First-principles data

formula & symmetry & case & functional & remark & energy of formation [eV/atom] & experiment \\
\hline
CuAlO$_2$ (copper aluminum oxide) & P4/mmm & - & PBE+D3(BJ) & - & -1.33 & - \\
Pt$_2$HgV$_2$O$_8$ & Fddd & - & PBE+U & - & -1.52 & - \\
CdSc2O4 & Fd-3m & - & MACE-MPA-0 (machine-learned potential) & - & -2.98 & - \\
cubic strontium titanate & - & - & PBEsol & - & -3.28 & formation enthalpy = -1653 kJ/mol (perovskite, galvanic cell measurements) \\
WMo$_2$VS$_8$ & Pmm2 & - & PBE & doubtful: it includes the strain energy of another functional's geometry & -0.87 & - \\
Zr$_3$Ti$_3$WN$_7$ & Cm & - & WC & doubtful: it includes the strain energy of another functional's geometry & -1.63 & - \\
TaTiC$_2$ & P$\bar{6}$m2 & - & PBE & - & -0.62 & - \\
Sr2RuSnO6 & I4/m & - & PBEsol & - & -2.07 & - \\
MoReTe$_4$ & R3m & - & LDA & doubtful: it includes the strain energy of another functional's geometry & 0.05 & - \\
AlB$_2$N$_3$ & P$\bar{6}$m2 & - & rev-vdW-DF2 & - & -0.60 & - \\
In$_3$ScO$_6$ & R3 & - & PBE & - & -1.99 & - \\
ZrMo3Te8 & Pm & - & r2SCAN & doubtful: it includes the strain energy of another functional's geometry & -0.37 & - \\
FeIr$_2$Ni & P$\bar{6}$m2 & - & SevenNet-l3i5 (machine-learned potential) & - & 0.01 & - \\
Y$_3$Ti$_3$Al$_2$C$_2$ & P4mm & - & r²SCAN+D3(BJ) & - & -0.42 & - \\
PrPd2Sb2 & I4/mmm & - & PBE & - & -0.77 & - \\
K$_4$ZnHgCl$_8$ & Pm & - & PBEsol & - & -1.54 & - \\
Ga$_3$AlN$_4$ & Cm & Cm order with 29% unlike pairs & PET-MAD-S 1.6 (machine-learned potential) & - & -0.91 & - \\
Nb$_3$TaCo$_{12}$ & R$\bar{3}$m & - & PBE & doubtful: it includes the strain energy of another functional's geometry & -0.12 & - \\
Hf$_3$SnS$_8$ & P$\bar{4}$m2 & - & MACE-MPA-0 (machine-learned potential) & - & -1.03 & - \\
ScAuGa & P6$_3$mc & - & LAK & doubtful: it includes the strain energy of another functional's geometry & -0.71 & - \\
Cu$_2$InAlO$_4$ & P2/m & - & revPBE & doubtful: it includes the strain energy of another functional's geometry & -1.40 & - \\
Fe$_2$MnO$_5$ & Cmcm & - & PBE+U & - & -1.70 & - \\
InBPAs & R3m & - & MACE-MPA-0 (machine-learned potential) & - & 0.13 & - \\
Al2Sc5N7 & I-4m2 & - & PW91 & - & -1.76 & - \\
PdCoO$_2$ delafossite & - & - & PBE & doubtful: it includes the strain energy of another functional's geometry & -0.78 & - \\
Cd$_4$ZnS$_5$ & Imm2 & - & LDA & doubtful: it includes the strain energy of another functional's geometry & -0.68 & - \\
AlRh & C2/m & - & MACE-MPA-0 (machine-learned potential) & - & -0.92 & AlRh (Pm-3m): formation enthalpy = -212.7 kJ/mol, or -1.102 eV/atom (powder, direct synthesis calorimetry) \\
LaAgOSe & I4$_1$md & - & SevenNet-0 (machine-learned potential) & - & -1.67 & - \\
Cd2SeS & - & sheet & rev-vdW-DF2 & doubtful: it includes the strain energy of another functional's geometry & -0.34 & - \\
ZnSn$_3$O$_4$ & I4mm & - & SevenNet-l3i5+D3(BJ) (machine-learned potential) & - & -1.27 & - \\
Zn$_4$SnSe$_5$ & R$\bar{3}$m & - & r2SCAN & doubtful: it includes the strain energy of another functional's geometry & -0.49 & - \\
InGaAl2P4 & P-42m & - & PBE & - & -0.46 & - \\